compound	space group	measured	theory	heat of formation [eV atom⁻¹]
NaTl5I6	C2/m, #12	-	r²SCAN+rVV10	-0.83
Li3Ca2US6	C2/m, #12	-	r2SCAN	-1.89
LaMg8Ni4	I4/mmm, #139	-	r2SCAN	-0.08
YIr2Ge2	I4/mmm, #139	-	r2SCAN	-0.83
Y3CuAg2	P4/mmm, #123	-	r2SCAN	-0.29
LaNiSn	P-62m, #189	-	r2SCAN	-0.64
C9H15BN8	P-1	-	r²SCAN+rVV10	-0.06
TiTa2Ir	Ama2, #40	-	r2SCAN	-0.58
K3Np2ZrS6	C2/m, #12	-	r²SCAN+rVV10	-1.87
Cs2NaErCl6	Fm-3m	formation enthalpy -2405 kJ/mol (ideal cryolite (elpasolite), cubic, single crystal, 298 K, solution calorimetry with thermochemical cycle)	r²SCAN+rVV10	-2.55
Au8In2Al3	Cmmm	-	r2SCAN	-0.24
DyH2I	R-3m, #166	-	r²SCAN+rVV10	-1.07
K2AgNbO4	I-4, #82	-	r2SCAN	-2.02
Ti6AlP2	P-62m, #189	-	r2SCAN	-0.81
CaMnO2	Fd-3m, #227	-	r²SCAN+U	-2.61
ZrNiAs	Pnma, #62	-	r2SCAN	-0.96